Simulation summary

| Compound | Space group | System | Method | Remark | Highest-frequency Γ mode without LO–TO splitting [cm-1] | measured |
|---|---|---|---|---|---|---|
| ZnHg₃S₄ | R3m, #160 | - | MACE-MPA-0 (machine-learned potential) | without LO-TO splitting | 290 | - |
| CdZn₄SeTe₄ | Imm2, #44 | - | LDA | without LO-TO splitting | 225 | - |
| CdSiP₂ chalcopyrite | - | -1% biaxial strain in the (001) plane | PBEsol | without LO-TO splitting | 481 | - |
| BSi₂As | I4̄2d, #122 | - | MACE-MPA-0 (machine-learned potential) | without LO-TO splitting | 426 | - |
| La₆AsP₃Se₂ | C2, #5 | +0.8% biaxial strain in the (100) plane | r²SCAN | without LO-TO splitting | 255 | - |
| NbNiPt | C2/c, #15 | +3% biaxial strain in the (001) plane | PBEsol | without LO-TO splitting | 274 | - |
| HfTiMoAg | P4mm, #99 | - | PBEsol | without LO-TO splitting | 275 | - |
| GeSi₄C₅ | P3m1, #156 | - | PBEsol | without LO-TO splitting | 911 | - |
| VSiGe | P3₂12, #153 | - | r²SCAN | without LO-TO splitting | 362 | - |
| In₃AlSe₆ | R3, #146 | - | r²SCAN | without LO-TO splitting | 253 | - |
| WSi | P4/nmm | -1% uniaxial strain along [100] | PET-OMAD-S (machine-learned potential) | without LO-TO splitting | 374 | - |
| AgH4MoNO4 | I-4 | - | rVV10 | without LO-TO splitting | 3196 | - |
| CaSnF6 | P312 | at 8 GPa | LDA | without LO-TO splitting | 630 | - |
| LiLaNBr | R3m | - | PET-OMAD-S+D3(BJ) (machine-learned potential) | without LO-TO splitting | 592 | - |
| ScIrGa | P6̄m2, #187 | - | HSEsol+SOC | without LO-TO splitting | 261 | - |
| MgZn₂SSe₂ | P3m1, #156 | on the lattice of MgCd2SSe2 | r²SCAN | without LO-TO splitting | 325 | - |
| BaO₂ | Cmcm, #63 | - | GAM | doubtful: it relaxed to a cell whose proportions differ from the given one's by over 8%; without LO-TO splitting | 833 | BaO2 (I4/mmm): highest zone-centre phonon 843 cm⁻¹ (powder, Raman) |
| chalcostibite CuSbS₂ | - | -1.2% biaxial strain in the (100) plane | PBEsol | without LO-TO splitting | 353 | CuSbS2 (orthorhombic chalcostibite, Pnma): highest zone-centre phonon 332 cm⁻¹ (film, Raman spectroscopy) |
| TiSi2-type TiGe₂ | - | - | HSE06 | without LO-TO splitting | 323 | - |
| Be₂PbZnTe₄ | P3m1, #156 | on the lattice of Be2HgZnTe4 | HISS+SOC | without LO-TO splitting | 502 | - |
| AcSBr | P4/nmm, #129 | - | vdW-DF2 | without LO-TO splitting | 238 | - |
| Au₂CdSiTe₄ | I4̄, #82 | - | PET-OMat-S (machine-learned potential) | without LO-TO splitting | 298 | - |
| Sc₂HfCu | P4/mmm, #123 | - | LDA | without LO-TO splitting | 212 | - |
| CdSiPSb | I2₁2₁2₁, #24 | - | PBEsol | without LO-TO splitting | 430 | - |
| Rb2Pt3Se4 | Fmmm | - | PET-OMat-S (machine-learned potential) | without LO-TO splitting | 227 | - |
| antiperovskite Gd₃AlC | - | - | HSE06 | without LO-TO splitting | 264 | - |
| ZnPbP2 | I-42d | - | r²SCAN | without LO-TO splitting | 333 | - |
| 2H-WSe₂ | - | +4.5% shear strain between [1-100] and [11-20] | r2SCAN+D3(BJ) | without LO-TO splitting | 311 | unstrained WSe2 (P63/mmc): highest zone-centre phonon 310 cm⁻¹ (resonant Raman scattering) |
| YCuSe2 | R-3m | - | PET-MAD-S 1.6 (machine-learned potential) | without LO-TO splitting | 314 | - |
| Hf₂RhCu₃ | P4mm, #99 | - | r²SCAN | without LO-TO splitting | 205 | - |
| K2Ti2O5 | C2/m | - | r2SCAN+D3(BJ) | without LO-TO splitting | 913 | - |
| chalcopyrite ZnGeAs₂ | - | -3% uniaxial strain along [100], other dimensions held | r²SCAN | without LO-TO splitting | 281 | unstrained ZnGeAs2 (I-42d): highest zone-centre phonon 276 cm⁻¹ (room-temperature micro-Raman) |